{"compound": "ordered AlP0.75Sb0.25", "space_group": "P-4m2", "method": "DFT-r2SCAN", "remark": "doubtful", "direction-averaged hole mass m_h (harmonic mean) [m₀]": 0.363}
{"compound": "BaCaCdP2", "space_group": "Cmc21", "method": "SG4", "direction-averaged hole mass m_h (harmonic mean) [m₀]": 0.295}
{"compound": "C11H12FIN4O3", "space_group": "P1", "method": "vdW-DF3-opt1", "direction-averaged hole mass m_h (harmonic mean) [m₀]": 2.414}
{"compound": "BiFO", "space_group": "P3m1", "method": "PBEsol+D3(BJ)", "direction-averaged hole mass m_h (harmonic mean) [m₀]": 1.496}
{"compound": "BeCdHgSe3", "space_group": "P3m1", "system": "+1% (0001) biaxial strain", "method": "GLLB-SC", "direction-averaged hole mass m_h (harmonic mean) [m₀]": 0.225}
{"compound": "InGa2Al3As6", "space_group": "P3m1", "system": "-1.6% uniaxial strain along [11-20]", "method": "DFT-r2SCAN", "direction-averaged hole mass m_h (harmonic mean) [m₀]": 0.268, "strain energy [meV atom⁻¹]": 2.213, "longitudinal stress in uniaxial tension (+) or compression (−) [GPa]": -1.857}
{"compound": "In2Mg2Se3Te2", "space_group": "P-3m1", "method": "r2SCAN+D3(BJ)", "direction-averaged hole mass m_h (harmonic mean) [m₀]": 0.362}
{"compound": "MgN2Ti", "space_group": "R-3m", "method": "r2SCAN+D3(BJ)", "direction-averaged hole mass m_h (harmonic mean) [m₀]": 0.403}
{"compound": "Pb7Se6Te", "space_group": "R3m", "method": "vdW-DF", "direction-averaged hole mass m_h (harmonic mean) [m₀]": 0.726}
{"compound": "CH7N7O4", "space_group": "Pc", "system": "-0.75% (001) biaxial strain", "method": "r2SCAN+D3(BJ)", "remark": "doubtful", "direction-averaged hole mass m_h (harmonic mean) [m₀]": 4.451}
{"compound": "MgO4Sn3", "space_group": "I4mm", "system": "under +2.4% shear between [110] and [001]", "method": "r2SCAN+D3(BJ)", "direction-averaged hole mass m_h (harmonic mean) [m₀]": 0.931, "strain energy [meV atom⁻¹]": 0.553, "shear stress component [GPa]": 0.428}
{"compound": "wurtzite SZn", "space_group": "P63mc", "system": "under +3.6% shear between [1-100] and [11-20]", "method": "DFT (LDA)", "direction-averaged hole mass m_h (harmonic mean) [m₀]": 0.439, "strain energy [meV atom⁻¹]": 2.720, "shear stress component [GPa]": 1.312, "lab value": "unstrained SZn (P63mc): hole mass 1.4 m_e (along c, top)"}
{"compound": "B2C8HgN8", "space_group": "P-3m1", "system": "under 1.5 GPa", "method": "r2SCAN+D3(BJ)", "remark": "doubtful", "direction-averaged hole mass m_h (harmonic mean) [m₀]": 3.644}
{"compound": "Al4As3In2P3", "space_group": "P3m1", "method": "DFT-PBEsol", "direction-averaged hole mass m_h (harmonic mean) [m₀]": 0.244, "arithmetic mean of the Voigt and Reuss shear moduli [GPa]": 37.06, "Young's modulus (Voigt–Reuss–Hill average) [GPa]": 95.05, "c11 [GPa]": 129.2, "c12 [GPa]": 48.08}
{"compound": "HfSnS2Se2", "space_group": "P-3m1", "method": "DFT (LDA)", "direction-averaged hole mass m_h (harmonic mean) [m₀]": 0.296}
{"compound": "Hg3Sb4Sc2", "space_group": "P-43m", "system": "+2.4% uniaxial deformation along [110]", "method": "DFT-r2SCAN", "direction-averaged hole mass m_h (harmonic mean) [m₀]": 0.133, "strain energy [meV atom⁻¹]": 2.141, "longitudinal stress in uniaxial tension (+) or compression (−) [GPa]": 0.916}
{"compound": "Lu2Ge2O7", "space_group": "P43212", "method": "DFT-r2SCAN", "remark": "doubtful", "direction-averaged hole mass m_h (harmonic mean) [m₀]": 2.469}
{"compound": "C10H20MgO12", "space_group": "P-1", "system": "under 1 GPa", "method": "rVV10", "remark": "doubtful", "direction-averaged hole mass m_h (harmonic mean) [m₀]": 3.938}
{"compound": "K3AsS4", "space_group": "I-43m", "system": "on the lattice of Rb3AsS4", "method": "DFT-PBEsol", "direction-averaged hole mass m_h (harmonic mean) [m₀]": 1.645}
{"compound": "Al5AsP2Sb2", "space_group": "Imm2", "system": "under 1.5 GPa", "method": "TASK", "direction-averaged hole mass m_h (harmonic mean) [m₀]": 0.300}
{"compound": "MgPb4SSe4", "space_group": "I4/m", "system": "under 3 GPa", "method": "BEEF-vdW", "direction-averaged hole mass m_h (harmonic mean) [m₀]": 0.221}
{"compound": "WMo2S2Se4", "space_group": "Cm", "method": "r2SCAN+D3(BJ)", "direction-averaged hole mass m_h (harmonic mean) [m₀]": 0.829}
{"compound": "TeAsBr", "space_group": "P21/m", "method": "vdW-DF-cx", "direction-averaged hole mass m_h (harmonic mean) [m₀]": 0.898, "arithmetic mean of the Voigt and Reuss shear moduli [GPa]": 15.16, "Young's modulus (Voigt–Reuss–Hill average) [GPa]": 38.87, "total-energy difference E − E_C2/m [meV atom⁻¹]": -5.22, "ν (Hill average)": 0.282}
{"compound": "AgGdOS", "space_group": "P4/nmm", "method": "DFT-PBEsol", "direction-averaged hole mass m_h (harmonic mean) [m₀]": 0.520, "arithmetic mean of the Voigt and Reuss shear moduli [GPa]": 39.41, "Young's modulus (Voigt–Reuss–Hill average) [GPa]": 103.1, "c11 [GPa]": 169.7, "c12 [GPa]": 74.10, "c13 [GPa]": 58.79}